Simulation summary

[r²SCAN] Sn2TaZrO6 (space group R3m): density = 7.131 g/cm³, mean distance to the nearest neighbour = 2.072 Å, lattice constant a = 5.850 Å, lattice constant c = 14.27 Å, mean distance from the Sn site to its 6 nearest neighbours = 2.653 Å
[r²SCAN] Sn5C4Si3 (space group P3m1): density = 5.637 g/cm³, mean distance to the nearest neighbour = 2.183 Å, lattice constant a = 3.268 Å, lattice constant c = 23.12 Å, mean distance from the C site to its 4 nearest neighbours = 1.992 Å
[r²SCAN] Sr3Mg4La (space group P4/mmm): density = 2.930 g/cm³, mean distance to the nearest neighbour = 3.553 Å, lattice constant a = 4.130 Å, lattice constant c = 16.58 Å, mean distance from the Sr site to its 14 nearest neighbours = 3.851 Å
[GGA-PBEsol] Cd3MgS2Se2 (space group R-3m): density = 5.890 g/cm³, mean distance to the nearest neighbour = 2.721 Å, lattice constant a = 3.878 Å, lattice constant c = 37.90 Å, mean distance from the Mg site to its 6 nearest neighbours = 2.726 Å
[r²SCAN] LaO2 (space group Fm-3m): density = 5.999 g/cm³, mean distance to the nearest neighbour = 2.486 Å, lattice constant a = 5.741 Å, mean distance from the O site to its 4 nearest neighbours = 2.486 Å
[r²SCAN] Bi2TaSbO8 (space group P2/c): density = 7.425 g/cm³, mean distance to the nearest neighbour = 1.952 Å, lattice constant a = 6.274 Å, lattice constant b = 10.54 Å, lattice constant c = 6.276 Å, β of the conventional cell = 113.9 °
[r²SCAN] FePd8 (space group I4/mmm), spins alternating (101) planes: density = 11.37 g/cm³, mean distance to the nearest neighbour = 2.714 Å
[r²SCAN] TaIr2 (space group Cmcm): density = 20.35 g/cm³, mean distance to the nearest neighbour = 2.714 Å, lattice constant a = 3.872 Å, lattice constant c = 3.945 Å, mean distance from the Ir site to its 12 nearest neighbours = 2.786 Å
[HSE] SrLa2HfO6 (space group R-3): density = 6.716 g/cm³, mean distance to the nearest neighbour = 2.179 Å, lattice constant a = 6.115 Å, lattice constant c = 14.66 Å, mean distance from the Hf site to its 6 nearest neighbours = 2.086 Å
[r²SCAN] CuCdHgGaS4 (space group I-4): density = 5.427 g/cm³, mean distance to the nearest neighbour = 2.368 Å, lattice constant a = 5.551 Å, lattice constant c = 11.41 Å, mean distance from the S site to its 4 nearest neighbours = 2.431 Å
[GGA-PBEsol] BaCe2O4 (space group Cmcm): density = 6.830 g/cm³, mean distance to the nearest neighbour = 2.357 Å, lattice constant a = 3.526 Å, lattice constant b = 11.66 Å, lattice constant c = 11.39 Å, mean distance from the Ce site to its 6 nearest neighbours = 2.378 Å
[HSE] Au5InF8 (space group C2/m): density = 7.375 g/cm³, lattice constant a = 10.49 Å, lattice constant b = 6.956 Å, lattice constant c = 7.848 Å, β of the conventional cell = 100.3 °, mean distance from the Au site to its 6 nearest neighbours = 2.806 Å
[r²SCAN] CSi5 (space group P2/c): density = 2.583 g/cm³, mean distance to the nearest neighbour = 2.022 Å, lattice constant a = 5.095 Å, lattice constant b = 5.090 Å, lattice constant c = 7.971 Å, β of the conventional cell = 108.5 °
[r²SCAN] Y6ScAlN8 (space group P2/m): density = 5.519 g/cm³, mean distance to the nearest neighbour = 2.355 Å, lattice constant a = 5.857 Å, lattice constant b = 3.364 Å, lattice constant c = 11.12 Å, β of the conventional cell = 99.80 °
[r²SCAN] La3Sc2In2N7 (space group I4/mmm): density = 6.507 g/cm³, mean distance to the nearest neighbour = 2.259 Å, lattice constant a = 3.515 Å, lattice constant c = 34.46 Å, mean distance from the La site to its 6 nearest neighbours = 2.572 Å
[r²SCAN] Rh2CuNiAl2 (space group Cmcm): density = 6.927 g/cm³, mean distance to the nearest neighbour = 2.462 Å, lattice constant a = 8.615 Å, lattice constant b = 7.789 Å, lattice constant c = 5.459 Å
[r²SCAN] CaBF5 (space group Pmn21): density = 3.241 g/cm³, mean distance to the nearest neighbour = 1.685 Å, lattice constant a = 4.764 Å, lattice constant b = 7.830 Å, lattice constant c = 4.008 Å, mean distance from the Ca site to its 11 nearest neighbours = 2.576 Å
[HSE] KAgCrO4 (space group I-4): density = 2.992 g/cm³, mean distance to the nearest neighbour = 1.885 Å, lattice constant a = 5.876 Å, lattice constant c = 8.451 Å, mean distance from the K site to its 4 nearest neighbours = 2.707 Å
[GGA-PBEsol] Ni5Ag2Sn (space group I4/mmm): density = 10.07 g/cm³, mean distance to the nearest neighbour = 2.573 Å, lattice constant a = 3.831 Å, lattice constant c = 14.12 Å, mean distance from the Ag site to its 12 nearest neighbours = 2.678 Å
[r²SCAN] InGa3P2Sb2 (space group Cmm2): density = 5.077 g/cm³, mean distance to the nearest neighbour = 2.497 Å, lattice constant a = 8.311 Å, lattice constant b = 8.365 Å, lattice constant c = 5.923 Å, mean distance from the Ga site to its 4 nearest neighbours = 2.530 Å
[r²SCAN] BaAu2 (space group P6/mmm): density = 10.38 g/cm³, mean distance to the nearest neighbour = 3.029 Å, lattice constant a = 4.846 Å, lattice constant c = 4.182 Å, mean distance from the Au site to its 3 nearest neighbours = 2.798 Å [experimental value: a = 4.804, c = 4.119 Å]
[HSE] HHgOF (space group Pmn21): density = 7.807 g/cm³, mean distance to the nearest neighbour = 1.483 Å, lattice constant a = 3.617 Å, lattice constant b = 5.706 Å, lattice constant c = 4.876 Å, mean distance from the Hg site to its 6 nearest neighbours = 2.375 Å
[GGA-PBEsol] CaLuSeS (space group P4mm): density = 6.314 g/cm³, mean distance to the nearest neighbour = 2.711 Å, lattice constant a = 3.933 Å, lattice constant c = 11.09 Å, mean distance from the Lu site to its 6 nearest neighbours = 2.779 Å
[rVV10] C10H12N2S4 (space group P-1): density = 1.557 g/cm³, mean distance to the nearest neighbour = 1.210 Å, lattice constant a = 5.648 Å, lattice constant b = 7.357 Å, lattice constant c = 8.216 Å, mean distance from the S site to its first shell of neighbours = 1.767 Å
[HSE] Ca2LaNbO6 (space group C2/m): density = 4.762 g/cm³, mean distance to the nearest neighbour = 2.097 Å, lattice constant a = 9.944 Å, lattice constant b = 5.895 Å, lattice constant c = 5.786 Å, β of the conventional cell = 123.0 °
[r²SCAN] TaAg5 (space group C2/m): density = 11.59 g/cm³, mean distance to the nearest neighbour = 2.802 Å, lattice constant a = 9.666 Å, lattice constant b = 2.802 Å, lattice constant c = 8.483 Å, β of the conventional cell = 116.1 °
[HSE] CaPbSn2Te4 (space group Cmmm): density = 6.258 g/cm³, mean distance to the nearest neighbour = 3.192 Å
[GGA-PBEsol] Ru2Co2Ag (space group I4mm): density = 11.15 g/cm³, mean distance to the nearest neighbour = 2.493 Å, lattice constant a = 2.611 Å, lattice constant c = 18.69 Å, mean distance from the Ag site to its 12 nearest neighbours = 2.737 Å
[r²SCAN] ordered Hf0.25Zr0.75S2 (space group P-4m2): density = 4.744 g/cm³, mean distance to the nearest neighbour = 2.535 Å, lattice constant a = 4.396 Å, lattice constant c = 12.84 Å, mean distance from the S site to its 2 nearest neighbours = 2.535 Å
[r²SCAN] Sr2ZrTaO6 (space group I4/m): density = 6.681 g/cm³, mean distance to the nearest neighbour = 2.148 Å, lattice constant a = 5.727 Å, lattice constant c = 8.236 Å, mean distance from the Ta site to its 6 nearest neighbours = 2.011 Å
[r²SCAN] Hf3Ir (space group Pm-3n): density = 15.88 g/cm³, mean distance to the nearest neighbour = 2.748 Å, lattice constant a = 5.339 Å, mean distance from the Hf site to its 14 nearest neighbours = 3.103 Å
[rev-vdW-DF2] FeTaTe3 (space group P21/m), spins alternating (010) planes: density = 8.082 g/cm³, mean distance to the nearest neighbour = 2.657 Å